DFT results

Compound  Symmetry  System  Functional  Remark  Cell volume per atom [Å3/atom]  experimental value
Mn3 Ni2 Y1  P6/mmm  -  DFT (PBEsol)  not the ground state  13.2  -
Cd<sub>5</sub>Ir<sub>6</sub>Al  Immm  -  HISS  -  15.8  -
MnRh<sub>2</sub>WO<sub>8</sub>  Cmmm  -3.6% (100) biaxial strain  PET-OMat-S (machine-learned potential)  -  10.7  -
USi<sub>3</sub>  Pm-3m  +1.5% (001) biaxial strain  r2SCAN meta-GGA  -  16.4  unstrained USi3 (Pm-3m): volume = 16.36 Å³/atom (diffraction)
TiW<sub>2</sub>CrN<sub>4</sub>  P3m1  4% unlike-species pairs, P3m1 ordering  PET-OMat-S (machine-learned potential)  -  9.8  -
tellurite (TeO<sub>2</sub>)  -  -  r²SCAN+D3(BJ)  -  15.2  volume = 15.36 Å³/atom (diffraction)
Sn4Ge2S3Te3  P2/m  at 4.5 GPa  r2SCAN meta-GGA  -  25.1  -
LiSr<sub>2</sub>AuO<sub>4</sub>  P4/mmm  -  vdW-DF-C09  -  13.8  -
Cu<sub>3</sub>CS<sub>4</sub>  I-42m  +1% strain applied along the [001] axis  HISS  -  15.5  -
Be<sub>2</sub>Hf  P6/mmm  -  HSE06 hybrid DFT  -  13.0  -
rock-salt HfN  -  -  DFT (PBEsol)  -  11.4  volume = 11.53 Å³/atom (diffraction)
GdO<sub>2</sub>  Fm-3m  -  PBEsol+U  -  13.5  -
MgCd<sub>2</sub>Hg<sub>2</sub>S<sub>5</sub>  C2/m  -  DFT (PBEsol)  -  19.7  -
VSn<sub>3</sub>S<sub>5</sub>Se<sub>3</sub>  Cm  -  DFT (PBEsol)  -  23.3  -
C<sub>2</sub>N<sub>2</sub>O<sub>6</sub>S<sub>2</sub>  C2/c  -  r²SCAN+D3(BJ)  -  12.8  -
LaRhPdSbAs  P4/nmm  -1.5% (001) biaxial strain  PET-OMat-S (machine-learned potential)  -  20.8  -
TiMnSe<sub>4</sub>  C2/m  -  r²SCAN+rVV10  -  21.6  -
Mg<sub>2</sub>Pb<sub>3</sub>GeSn<sub>2</sub>Se<sub>8</sub>  C2/m  -  DFT (PBEsol)  -  25.2  -
Na<sub>2</sub>TaBiS<sub>6</sub>  R-3  -  MACE-MPA-0 (machine-learned potential)  -  23.4  -
Hg<sub>2</sub>SiS<sub>4</sub>  I-42m  -  vdW-DF2  -  26.3  -
Sn<sub>2</sub>BiNbO<sub>6</sub>  R3  -  r²SCAN+rVV10  -  17.5  -
Co3PtCu  R3m  at 2.5 GPa  CHGNet 0.3.0 (machine-learned potential)  -  12.2  -
MoNi<sub>7</sub>  P-6m2  -  HSE06 hybrid DFT  -  11.0  -
SrNi<sub>2</sub>P<sub>2</sub>  I4/mmm  +1.2% (110) biaxial strain  r2SCAN meta-GGA  -  17.0  -
HfSnPtSe6  R3  at 1 GPa  r²SCAN+D3(BJ)  -  24.0  -
SmCoSi  P4/nmm  at 3 GPa  SevenNet-0 (machine-learned potential)  -  17.5  -
CaO<sub>4</sub>  P2/m  -  r²SCAN+D3(BJ)  -  12.5  -
Mg<sub>6</sub>Zr<sub>3</sub>Sc<sub>5</sub>  Amm2  62% unlike-species pairs, Amm2 ordering  MACE-MPA-0 (machine-learned potential)  -  23.4  -
Eu<sub>3</sub>SnSeTe<sub>3</sub>  R3m  -  DFT (PBEsol)  -  31.2  -
YNi<sub>4</sub>B  P6/mmm  +1% (0001) biaxial strain  DFT (PBEsol)  -  12.1  -
Re<sub>3</sub>Si  Fm-3m  -  r2SCAN meta-GGA  -  14.0  -
Zr<sub>3</sub>PtNiAgAl<sub>3</sub>  P-62m  -  MACE-MPA-0 (machine-learned potential)  -  17.7  -